CoTiF6 (space group Fm-3m) by DFT-r2SCAN (remark: not the ground state) → E_f -3.09 eV per atom
NiCu8Sb3 (space group I-4m2, No. 119) by DFT-PBE (remark: doubtful) → near-Fermi-level density of states (DOS, window half-width ≈ 0.4 eV) 0.374 states/eV per atom
strontium zirconium selenide (SrZrSe3) (space group P6_3/mmc, No. 194), at 2 gigapascals by DFT-r2SCAN → unit-cell edge length a 6.993 angstrom, unit-cell parameter c 6.308 angstrom, density ρ 5.169 g/cm³, mean NN distance 2.827 angstrom, shortest Zr–X distance (X in the first shell) 2.659 angstrom, largest Zr–ligand distance in the first coordination shell 2.659 angstrom
ordered Cd2Bi3I0.5Cl0.5 (space group C2, No. 5) by vdW-DF-cx → computed lowest direct bandgap 0.469 eV
MnSbS2Br (space group C2/m, No. 12), magnetic moments reversed on every other (001) plane by DFT-PBE (remark: doubtful: it includes the strain energy of another functional's geometry) → energy relative to the FM-initialized state -32.83 meV per Mn atom
anatase-type zirconia, ε_biax = +3% in the (001) plane, all other strains zero by HSE06@PBE → computed band gap E_g 5.60 eV [experimental value: unstrained ZrO2 (phase not stated): band gap = 5.8 eV]
BaPbTi2O6 (space group Pmm2, No. 25) by DFT-PBE (remark: doubtful: it relaxed to a cell whose proportions differ from the given one's by over 8%) → computed lowest direct bandgap 2.562 eV
6H-zinc sulfide by r²SCAN0 → computed lowest direct bandgap 4.306 eV [experimental value: band gap = 3.84 eV (6H)]
rutile SnO2 (space group P42/mnm), +0.5% biaxial strain in the (001) plane by DFT-PBE (remark: without LO-TO splitting) → highest-frequency Γ mode without LO–TO splitting 698 cm⁻¹ [experimental value: unstrained SnO2 (rutile (cassiterite), P42/mnm): highest zone-centre phonon = 773 cm⁻¹ (Raman)]
LiBeBi (space group P4/nmm, No. 129) by PBE+D3(BJ) (remark: without LO-TO splitting) → highest-frequency Γ mode without LO–TO splitting 473 cm⁻¹
ordered MoS0.75Se0.5Te0.75 (space group Pm, No. 6), biaxial ε_∥ = +2%, (001) plane by DFT (LDA) (remark: doubtful) → electron band mass 0.61 mₑ
copper (Cu), uniaxial strain ∥ [110]: +0.8% by EAM (force field) → V/N 11.8 Å³ per atom [experimental value: unstrained Cu (Fm-3m): volume = 11.50 Å³/atom (diffraction)]
GdGa2AlO6 (space group R3, No. 146), uniaxial strain ∥ [0001]: -0.75% by DFT-PBEsol → V/N 10.3 Å³ per atom
CoNi2Cu2 (space group R3m, No. 160) by DFT-PBE → near-Fermi-level density of states (DOS, window half-width ≈ 0.2 eV) 0.950 states/eV per atom, spin polarization near E_F -52.75 %, largest single-site spin moment (m_max) 1.655 μB
Co3Te4 (space group Fd-3m, No. 227), biaxial ε_∥ = +1%, (001) plane by DFT-PBE → near-Fermi-level density of states (DOS, window half-width ≈ 0.4 eV) 0.670 states/eV per atom, largest single-site spin moment (m_max) 0.001 μB, average in-plane normal stress (+ tensile, − compressive) 1.199 GPa
PbFe2OS2 (space group Pmmn, No. 59) by DFT-PBEsol → near-Fermi-level density of states (DOS, window half-width ≈ 0.4 eV) 0.707 states/eV per atom, spin polarization near E_F 4.57 %, largest single-site spin moment (m_max) 2.365 μB